{"formula": "SnPo", "sg": "P63/mmc", "xc": "HSE06", "calculated VBM–CBM gap [eV]": 0.00}
{"formula": "Ca2Ga2O5", "sg": "Ima2", "case": "wavelength: 248, thickness: 2000, diameter: 80, bias: 5, gap: HSE06, bands: semilocal", "xc": "HSE06, with r2SCAN's spin-orbit correction", "calculated photodiode Eg [eV]": 4.03}
{"formula": "CaY2O4", "sg": "Fd-3m", "xc": "r2SCAN", "shear elastic modulus [GPa]": 49, "elastic modulus (E) [GPa]": 131}
{"formula": "PoTe", "sg": "P3221", "xc": "r2SCAN+rVV10", "V/N [Å3/atom]": 35.8}
{"formula": "Au2S", "sg": "Pn-3m", "xc": "r2SCAN+rVV10", "E_form [eV per atom]": -0.03}
{"formula": "KInSe", "sg": "Pmn21", "xc": "r2SCAN+rVV10", "E_form [eV per atom]": -0.84}
{"formula": "Mg2Pt", "sg": "P6222", "xc": "r2SCAN", "ρ_calc [g cm⁻³]": 8.01, "cohesion energy [eV per atom]": 3.67, "density of states at the Fermi level [per eV per atom]": 0.355}
{"formula": "Ba2CuTeO6", "sg": "I4/mmm", "xc": "r2SCAN+U", "V/N [Å3/atom]": 13.6, "lab value": "Ba2CuTeO6 (I4/m): volume = 13.50 Å³/atom (diffraction)"}